| Crystal | Space group | Case | Method | Remark | Result | measured |
|---|---|---|---|---|---|---|
| BaBi2B2O7 | R32 | - | HSE06 | - | calculated energy gap 3.54 eV | - |
| Ba2SiS4 | P21/m | - | PBEsol | - | volume 26.0 Å³/atom | - |
| Au₃Cd intermetallic | Pm3̄m | - | MS-B86bl | doubtful | mean magnitude of the group velocity on the Fermi surface 11.01 10⁵ m/s | - |
| RbZn₄P₂Bi | R3̄m | with the lattice vectors of RbCd₄P₂Bi | PBEsol | - | softest optical mode frequency at q = 0 (negative if unstable) 22.76 1/cm | - |
| Nb₂MoRu₄Cu intermetallic | P4/mmm | - | r2SCAN | - | volume 14.7 Å³/atom | - |
| PbGe2Si7 | R3m | - | PET-OMat-S (machine-learned potential) | - | VRH shear modulus G 41.71 GPa; Hill-averaged Young's modulus 103.8 GPa; single-crystal elastic constant C11 128.1 GPa; single-crystal elastic constant C12 36.09 GPa; single-crystal elastic constant C13 36.29 GPa; single-crystal elastic constant C33 134.6 GPa | - |
| ThCdNAs | R3̄m | +0.75% [112̄0] uniaxial strain | revPBE0+SOC | - | calculated energy gap 1.60 eV | - |
| Nb₂Ru intermetallic | P3̄m1 | under an applied pressure of 2 GPa | HISS | - | volume 15.9 Å³/atom | - |
| InSbS | P2₁/m | - | vdW-DF2 | - | direction-averaged hole mass m_h (harmonic mean) 0.608 mₑ | - |
| SrCu₃Zn₂ intermetallic | P6/mmm | - | SevenNet-0 (machine-learned potential) | - | volume 17.4 Å³/atom | - |
| La₃TeS₂ | P3̄m1 | - | r2SCAN | - | unit-cell edge length a 4.290 angstrom; lattice constant c 10.63 angstrom; density ρ 5.962 g/cm^3; mean nearest-neighbour (NN) spacing 2.993 angstrom | - |
| gold silver chloride AuAgCl₆ | R3̄ | - | HSE06 | - | calculated direct band gap 1.584 eV | - |
| NbNiPt intermetallic | C2/c | ε_biax = +3% in the (001) plane | r2SCAN | - | density of states N(E) averaged over approximately E_F ± 0.2 eV 0.685 states/eV per atom; strain energy per atom 33.30 meV/atom; mean in-plane stress (negative in compression) 11.50 GPa | - |
| silicon phosphide (SiP) | R3̄m | under an applied pressure of 3 GPa | r2SCAN+D3(BJ) | - | unit-cell edge length a 3.482 angstrom; lattice constant c 21.61 angstrom; density ρ 2.593 g/cm^3; mean nearest-neighbour (NN) spacing 2.238 angstrom; shortest P–neighbor distance in the first coordination shell 2.238 angstrom; first-shell P bond distance (max.) 2.238 angstrom | SiP (Cmc21) at ambient pressure: density 2.4 g/cm³ (powder) |
| Ba₄Zn₂Sb₃P | Cm | - | r2SCAN | - | formation energy from the elements -1.07 eV atom⁻¹ | - |
| AlBr₂I | P1̄ | under an applied pressure of 2 GPa | r2SCAN+D3(BJ) | - | volume 31.1 Å³/atom | - |
| YCl | R-3m | - | r2SCAN+rVV10 | doubtful: a missing or small moment may come from starting with too little spin, or none | density of states N(E) averaged over approximately E_F ± 0.2 eV 1.843 states/eV per atom; mean magnitude of the group velocity on the Fermi surface 0.867 10⁵ m/s | - |
| scandium aluminum nitride ScAlN₂ | R3m | +2% [0001] uniaxial strain | PET-MAD-S 1.6 (machine-learned potential) | - | volume 12.5 Å³/atom | - |
| PbTe | P63/mmc | -1.6% uniaxial strain along [11-20] | HSE06 | - | unit-cell edge length a 4.530 angstrom; lattice constant c 7.953 angstrom; density ρ 7.952 g/cm^3; mean nearest-neighbour (NN) spacing 3.272 angstrom; shortest Te–neighbor distance in the first coordination shell 3.272 angstrom; first-shell Te bond distance (max.) 3.279 angstrom | unstrained PbTe (Fm-3m): density 8.16 g/cm³ (given as specific gravity) |
| HfRh₂Pd intermetallic | P4/mmm | - | PBEsol | - | volume 15.0 Å³/atom | - |
| CoAl₄ intermetallic | I4/mmm | - | r2SCAN | - | density of states N(E) averaged over approximately E_F ± 0.2 eV 0.388 states/eV per atom; VRH shear modulus G 58.82 GPa; Hill-averaged Young's modulus 151.0 GPa; single-crystal elastic constant C11 222.5 GPa; single-crystal elastic constant C12 76.41 GPa; single-crystal elastic constant C13 74.82 GPa | - |
| AgIn2NiBiSb | C2 | at 8 GPa | LDA | - | density of states N(E) averaged over approximately E_F ± 0.2 eV 0.445 states/eV per atom | - |
| AlB2-type titanium diboride | - | -0.75% [112̄0] uniaxial strain | PBEsol | - | volume 8.3 Å³/atom | unstrained TiB2 (P6/mmm): volume 8.55 Å³/atom (diffraction) |
| beryllium mercury sulfide BeHg₃S₄ | I4̄2m | - | HISS | - | calculated energy gap 1.86 eV | - |
| hexagonal molybdenum ditelluride | - | -1% [11̄00] uniaxial strain | rVV10 | - | softest optical mode frequency at q = 0 (negative if unstable) 22.73 1/cm; mean phonon thermal conductivity κ_ph at a temperature of 300 K 14.48 W/(m K); basal-plane (⊥ c) lattice thermal conductivity at room temperature 20.54 W/(m K); lattice thermal conductivity in the c direction at room temperature 2.377 W/(m K); average lattice thermal conductivity of the isotopically pure crystal at room temperature 15.38 W/(m K) | unstrained MoTe2 (P63/mmc): thermal conductivity 19 W/(m K) (single crystal, in the basal plane, 300 K, beam-offset TDTR), thermal conductivity 2.5 W/(m K) (single crystal, along c, 300 K, TDTR) |
| HfZr₂Co₃Zn₃In₃ | Imm2 | - | optB88-vdW | - | volume 16.5 Å³/atom | - |
| Sr₂GeI₆ | R3̄m | - | rVV10 | - | formation energy from the elements -1.59 eV atom⁻¹ | - |
| barium zinc antimonide BaZn₂Sb | P4mm | - | PET-OMat-S (machine-learned potential) | - | volume 29.7 Å³/atom | - |
| Ca₂Pd₂Cd intermetallic | Immm | - | vdW-DF-cx | - | density of states N(E) averaged over approximately E_F ± 0.2 eV 0.410 states/eV per atom | - |
| GeNb₃C₃Sn | Amm2 | - | PET-MAD-S 1.6 (machine-learned potential) | - | softest optical mode frequency at q = 0 (negative if unstable) 55.49 1/cm | - |
| V₈Pd intermetallic | I4/mmm | under an applied pressure of 3 GPa | SevenNet-l3i5 (machine-learned potential) | without LO-TO splitting | ω_max(Γ) 304 1/cm | - |
| Sc₆In₄AlGa intermetallic | I4/mmm | - | vdW-DF-cx | - | density of states N(E) averaged over approximately E_F ± 0.4 eV 0.835 states/eV per atom | - |